Calculated properties

According to DFT-r2SCAN, tetragonal Ni₂MnSb [P4/mmm] has a theoretical energy band gap of 0.0 eV.
Measurements on unstrained C10HgMn2O10 (P-1) find a volume of 16.19 Å³/atom (diffraction). According to r2SCAN+rVV10, triclinic C₁₀HgMn₂O₁₀ [P1̄] ((010) biaxial strain, ε = +3%) has an average volume per atom of 15 Å^3/atom.
At the DFT-HSE06 level, orthorhombic CdSn₂S₃ [Cmmm] (Amm2 ordering) shows a theoretical energy band gap of 0.0 eV.
According to DFT-r2SCAN, trigonal NiLaO₆Cl [P312] (remark: not the ground state) has an average volume per atom of 12 Å^3/atom.
At the v2-sregTM level, Y3Rh2CuIn3 [P-62m] shows a N(E) within ~0.2 eV of EF of 0.572 states/eV per atom.
At the DFT-r2SCAN level, cubic BiRbCs₂F₆ [Fm3̄m] shows an E_f of -2.8 eV per atom.
According to PET-OMat-S (machine-learned potential), orthorhombic Ni₂CoMoSi₅ [Imm2] has a lowest zone-center optical phonon frequency (negative if imaginary) of 102.1 cm-1.
At the DFT-HSE06 level, tetragonal In₂B₂PSb₃ [P4̄m2] (remark: doubtful) shows a theoretical lowest direct bandgap of 0.280 eV.
At the HSEsol level, monoclinic MnMgO₂ [P2₁/m] shows a total magnetic moment per atom of 0.0 μB per atom.
According to DFT-HSE06, tetragonal cesium tin tribromide ((001) biaxial strain, ε = +3%) has an average volume per atom of 42 Å^3/atom.
According to rVV10, C4H12AgN2O6 [C2/c] has an average volume per atom of 9 Å^3/atom.
At the PET-OMat-S (machine-learned potential) level, tetragonal Ti₅Te₄ [I4/m] ((100) biaxial strain, ε = +0.8%) shows a strain energy of 0.658 meV/atom and a mean in-plane normal stress in the tension-positive convention of 0.644 GPa.
At the DFT-PBEsol level, rhombohedral Al₃In₂N₃P₂ [R3m] shows an average volume per atom of 16 Å^3/atom.
At the MS0 level, TaMo3O8 [R-3] shows a N(E) within ~0.4 eV of EF of 0.241 states/eV per atom, a spin polarization near EF of 99.37 % and a largest local magnetic moment (spin contribution) of 2.079 Bohr magnetons.
According to PET-OMAD-S (machine-learned potential), orthorhombic SnPdNi₂ [Ama2] (4 GPa) has an average volume per atom of 13 Å^3/atom.
At the DFT-PBEsol level, Ag2SbOF5 [Imm2] (remark: without LO-TO splitting) shows an ω_max(Γ) of 728 cm-1.
At the DFT (LDA) level, Mg2Sc2Co [I4/mmm] shows a total magnetic moment per atom of 0.1 μB per atom.
At the optB86b-vdW level, tetragonal CHN [I4mm] (1 GPa) (remark: doubtful) shows a hole effective mass (harmonic mean over directions) of 2.389 mₑ.
According to AM05, AuCu [Pm-3m] (-2.4% biaxial strain in the (001) plane) has a N(E) within ~0.2 eV of EF of 0.295 states/eV per atom, a mean carrier speed at the Fermi energy of 10.92 10⁵ m/s and a mean in-plane normal stress in the tension-positive convention of 0.135 GPa.
At the rVV10 level, monoclinic C₇H₄NiO₂S₇ [C2/c] (4 GPa) shows a hole effective mass (harmonic mean over directions) of 3.055 mₑ.
According to DFT-r2SCAN, tetragonal InMnNb₂ [P4/mmm] has an E_f of 0.1 eV per atom.
At the DFT-HSE06 level, tetragonal VRu₂O₆ [P4₂/mnm] shows a theoretical energy band gap of 0.0 eV.
According to DFT-HSE06, tetragonal silicon ditelluride [I4/mcm] (1.5 GPa) has a theoretical energy band gap of 0.0 eV.
At the DFT-r2SCAN level, tetragonal GaNi₇As₂ [I4/mmm] ((001) biaxial strain, ε = +1%) shows an ε⊥ (normal to the (001) plane) of -1.433 %.